Simulation summary

HfSiO4 (P-3m1)
functional: DFT (PBEsol)
cell volume per atom: 22.3 A^3/atom
lab value: HfSiO4 (I41/amd): volume 10.73 Å³/atom (diffraction)